Computed values

Formula  Space group  Case  experimental value  Functional  Remark  Calculated bandgap energy [eV]
ordered Mg0.5Zn0.5Sn0.5Ge0.5O3  R3  -  -  HSE06@PBE  -  4.19
diarsenic trisulfide  P-1  2D slab, 2 layers  bulk As2S3 (amorphous): optical gap = 2.32 eV (Tauc plot)  HSE06@PBE  -  2.84
ordered In0.75Al0.25Sb0.125As0.875  Amm2  -  -  PBE  -  0.00
Nb2S5  C2  (100) surface, 15.6 Å film  -  HSE06+D3(BJ)  -  1.28
Au3Li(111) slab  Pm-3m  4.6 Å film  -  r2SCAN+D3(BJ)  -  0.00
TiGeO4  Cmmm  -  -  PBE  -  1.29
HfSiC2(11-20) slab  R3m  6.6 Å film  -  PBEsol  -  0.82
ZrSn2S6  C2/m  sheet, 1 layer  -  HSE06@PBE  -  1.89
SrSnP  -  thin film exposing the (001) face, about 9 Å thick (on the ordered crystal's own axes), with In for the outermost Sn  -  WC  doubtful: the gap is so narrow that the bands may be crossed or inverted  0.12
ordered ZnS0.5Se0.5(11-20) slab  R3m  7.8 Å film  -  PBE0@PBE  -  3.98
ordered Si0.5Ge0.25Sn0.25(010) slab  Cm  7.7 Å film  -  PBEsol  -  0.00
Bi2Sb4Se6Te3  -  2D slab  -  HSE06  -  1.12
Li5In4(10-10) slab  P-3m1  8.2 Å film  -  PBEsol  -  0.00
palladium diselenide(001) slab  Pa-3  9.3 Å film  bulk PdSe2 (layered pentagonal, Pbca): band gap = 0.5 eV (optical transmission and reflection)  WC  -  0.00
LiIr(11-20) slab  P-6m2  4.0 Å film  -  RPBE  -  0.00
Hf2ZrCN2  Imm2  -  -  PBE  -  0.00
α-quartz germanium oxide  -  -  band gap = 6.6 eV (hexagonal, quartz type)  PBE  -  3.09
Co3Ag  Pmmn  -  -  PBEsol  -  0.00
Sb2OS2  -  sheet  -  HSE06+D3(BJ)  -  2.74
MgBe3O4(11-20) slab  P3m1  4.3 Å film  -  HSE06@PBE  -  5.34
BiSbI6  R3  2D slab, 2 layers  -  PBE+D3(BJ)  -  2.22
ordered Bi2S1.5Se1.5  Pm  -  -  PBE0@PBE  -  2.27
ordered Cd0.2Zn0.8O  Cm  -  -  HSE06@PBE  -  1.92
Sb4SeTe5  P-1  -  -  PBE+D3(BJ)  -  0.00
thallous oxide  R-3m  2D slab, 1 layer  -  r²SCAN  -  1.19
PtSnS(001) slab  P2_13  12.2 Å film  -  HSE06  -  0.37
matlockite-type PbFBr(100) slab  -  4.1 Å film  -  AM05  doubtful  2.57
zinc-blende Sn0.5Si0.5  -  -  -  GW (G₀W₀@PBE)  -  0.82
ordered HfSe0.25S1.75  P3m1  -  -  LAK  -  1.26
In3P2As  P3m1  -  -  LDA  -  0.00
rock-salt zinc(II) oxide(001) slab  -  6.4 Å film  bulk ZnO (P63mc): band gap = 3.2 eV (300 K)  PBE+D3(BJ)  -  0.76
sodium lanthanum oxide  I4_1/amd  -  -  PBEsol  -  3.02